Computed values

tetragonal strontium tin silicide SrSnSi2 in P4/mmm, at 0.5 GPa | PET-OMat-S (machine-learned potential) | volume 23 Å³/atom
orthorhombic BaSrZrTiO6 in Pmm2, -2.4% uniaxial strain along [001] | PET-OMAD-S+D3(BJ) (machine-learned potential) | volume 13 Å³/atom
trigonal ScGe2SbTe5 in P3m1, +1% biaxial strain in the (0001) plane | rev-vdW-DF2 | volume 30 Å³/atom
hexagonal barium sulfide BaS in P63/mmc, started as wurtzite | PET-MAD-S 1.6+D3(BJ) (machine-learned potential) | volume 39 Å³/atom; vs measured: BaS (Fm-3m): volume = 32.58 Å³/atom (diffraction)
monoclinic Pt2Ni2GeSi3 in Pm, -1.6% biaxial strain in the (001) plane | PBEsol | volume 13 Å³/atom
cubic potassium tantalum chloride K2TaCl6 in Fm-3m, +1% uniaxial strain along [110] | PET-MAD-S 1.6 (machine-learned potential) | volume 27 Å³/atom; vs measured: unstrained K2TaCl6 (Fm-3m): volume = 27.72 Å³/atom (293 K, diffraction)
tetragonal titanium bismuth aluminum oxide TiBiAl2O6 in P4/mmm | MACE-MPA-0 (machine-learned potential) | volume 10 Å³/atom
trigonal WSeTe in P-3m1, +1% biaxial strain in the (0001) plane | rev-vdW-DF2 | volume 23 Å³/atom
tetragonal intermetallic AgCuAl in I4mm, at 16 GPa | PBE+rVV10L | volume 13 Å³/atom
monoclinic SnGeTe2 in C2 | PBEsol | volume 29 Å³/atom
tetragonal CaFe2PAs in I4mm, -3% uniaxial strain along [100] | MACE-MPA-0 (machine-learned potential) | volume 15 Å³/atom
orthorhombic intermetallic MnFe2 in Cmme, +2.4% biaxial strain in the (100) plane | MEAM (force field) | volume 12 Å³/atom